According to r2SCAN+rVV10, C16H12Cl3FeN2O2 in #2 has a field gradient Vzz (Fe) of -7.47 ×10²¹ V/m² and a field gradient's asymmetry (Fe) of 0.24. At the r²SCAN level, Zr4SbN2S in #187 shows a mean Bader charge (Zr) of 1.64 e, a mean Bader charge (Sb) of -1.17 e, a mean Bader charge (N) of -1.98 e and a mean Bader charge (S) of -1.44 e. At the HSE06 level, Li2CaGeCl6 in #15 shows a calculated least direct gap of 5.18 eV and a calculated band gap with spin-orbit coupling of 5.14 eV. According to r2SCAN shifted to the HSE06 gap, RbHB2P2O9 in #14 has a refractive index at long wavelengths of 1.54, an electronic permittivity of 2.38, a refractive index at 589 nm of 1.55, a birefringence at long wavelengths of 0.019, a birefringence at 589 nm of 0.020 and a Abbe number of 96. At the r2SCAN+rVV10 shifted to the HSE06 gap level, Ca4Sb2Te in #122 shows a calculated onset above band gap of 0.29 eV, an onset of direct absorption at 10 per μm of 2.40 eV, a direct absorption at 589 nm of 0.20 per μm and an efficiency of an ideal solar cell 0.5 μm thick by direct absorption of 16.5 %. At the r²SCAN level, CaBi2ScO6 in #146 shows a volume of 14 Å³/atom. At the r²SCAN level, BiZrO4 in P-1 shows a bulk over shear modulus of 2.72, a longitudinal sound speed of 4.77 km/s, a transverse sound speed of 2.37 km/s, a mean sound speed of 2.66 km/s, a Debye temperature of 335 K and a minimum lattice thermal conductivity of 0.94 W/(m K). According to r²SCAN, Ti2NbGe in #123 has a quadrupole coupling size (Nb) of 48.8 MHz, a highest NQR line (Nb) of 8.14 MHz, a field gradient Vzz (Ge) of 2.07 ×10²¹ V/m², a field gradient's asymmetry (Ge) of 0.00, a quadrupole coupling size (Ge) of 9.79 MHz and a highest NQR line (Ge) of 1.63 MHz. According to r²SCAN, CaGeSi in #12 has a mean Bader basin volume (Ca) of 14.8 Å³, a mean Bader basin volume (Ge) of 28.2 Å³ and a mean Bader basin volume (Si) of 26.4 Å³. According to r2SCAN+rVV10 shifted to the HSE06 gap, Tl3OI in #194 has a refractive index at 589 nm (across c) of 3.29 and a refractive index at 589 nm (along c) of 3.02. At the r²SCAN level, Gd-155 Mossbauer data on quadruple perovskite GdCu3Fe4O12 shows an isomer shift against a source in SmPd3 (Gd) of 0.66 mm/s and a quadrupole coupling (Gd) of 0.00 mm/s. At the r2SCAN+rVV10 level, Gd2SiBr2 in #164 shows a band centre from the valence band top (filled shells, Br 4p) of -4.23 eV. At the r²SCAN level, GaSi23 in #223 shows a field gradient Vzz (Ga) of 0.00 ×10²¹ V/m². At the r2SCAN+rVV10 shifted to the HSE06 gap level, Sr3Te2S in #164 shows a refractive index at 589 nm (across c) of 2.41 and a refractive index at 589 nm (along c) of 2.42. As measured, Cs2CuCl4 (Pnma) has a volume of 32.85 Å³/atom (diffraction). At the r2SCAN+rVV10 level, Cs2CuCl4 in #62 shows a volume of 32 Å³/atom. At the r²SCAN level, Y4IrPd2 in #166 shows a mean Bader charge (Y) of 1.58 e, a mean Bader charge (Ir) of -2.22 e and a mean Bader charge (Pd) of -2.05 e. At the r²SCAN level, TaIr2Cu in #139 shows a mean interband ε2 from 800 to 2500 nm of 33. At the r²SCAN level, BaZn11 in #141 shows a volume of 16 Å³/atom. At the r2SCAN+rVV10 level, KPdSb2 in R3m shows a permittivity at 633 nm (ε1) of 2.9 and a permittivity at 633 nm (ε2) of 15. At the r²SCAN level, HfZr2N in #36 shows a mean interband ε2 from 800 to 2500 nm of 30. According to r²SCAN, Mg3IrPd2Sn3 in P-62m has a width of hyperbolic range of 0.00 eV and a mean interband ε2 from 800 to 2500 nm of 44. According to r²SCAN, Ta2Pd9Te in #123 has a field gradient Vzz (Ta) of 1.54 ×10²¹ V/m², a field gradient's asymmetry (Ta) of 0.00, a quadrupole coupling size (Ta) of 118 MHz, a highest NQR line (Ta) of 25.3 MHz, a field gradient Vzz (Te) of 2.52 ×10²¹ V/m² and a field gradient's asymmetry (Te) of 0.00. According to r2SCAN+U+rVV10, Cs3K3MnBr8 in R-3m has a calculated band gap of 3.8 eV. According to r2SCAN+rVV10, GeSeBr2 in #52 has an electron mass (along b) of 0.47 m_e, an electron mass (along a) of 0.54 m_e and an electron mass (along c) of 0.60 m_e.